First-principles data

compound	space group	case	experimental value	theory	remark	calculated min. direct gap [eV]
Tl3AsSe3	R3m	on the r2SCAN+rVV10 structure	band gap 1.3 eV	G₀W₀@r2SCAN, plus r2SCAN's shift by spin-orbit coupling	-	1.25
orthorhombic CsNbB2O6	Pmn21	-	-	r2SCAN meta-GGA	-	4.00
cubic Cd4As2Br3	Pa-3	r2SCAN+rVV10 optimized structure	-	r2SCAN0	-	2.76
berthierite (FeSb2S4)	-	-	-	B3LYP	-	2.46
double perovskite strontium yttrium niobate	-	-	band gap 3.9 eV (powder, diffuse reflectance)	r2SCAN0	-	6.10
rhombohedral cobalt titanate (CoTiO3)	R-3	geometry optimized at the r²SCAN+U level	-	HSE06 hybrid DFT	-	3.69
cubic Er2CdS4	Fd-3m	-	band gap 1.8 eV (spinel)	optB88-vdW	4f levels left out	1.11
triclinic KSbSe2	P-1	-	-	r2SCAN, corrected for spin-orbit coupling	-	1.72
trigonal manganese(II) iodide (MnI2)	P-3m1	geometry from r2SCAN+U with rVV10 dispersion	MnI2 (P-3m1): band gap 4.4 eV (film, 1 layer, scanning tunnelling microscopy and spectroscopy)	G₀W₀@HSE06	-	4.72
orthorhombic strontium azide (Sr(N3)2)	Fddd	-	-	B3LYP	-	5.30
orthorhombic BaSn2S5	Pccn	r2SCAN+rVV10 optimized structure	-	PBE0	-	3.24
antifluorite potassium telluride	-	r2SCAN+rVV10 optimized structure	-	QSGW with the vertex	-	4.38
Cu3SbSe3	Pnma	on the r2SCAN structure	-	PBEsol-1/2	-	1.65
chalcopyrite silver aluminum selenide	I-42d	r²SCAN-relaxed geometry	band gap 2.55 eV	B3LYP	-	2.62
Sm4GaSbS9	Aea2	-	band gap 2.23 eV (orthorhombic)	BEEF-vdW	4f levels left out	2.29
monoclinic gold(III) chloride (AuCl3)	P21/c	-	-	rev-vdW-DF2	-	1.14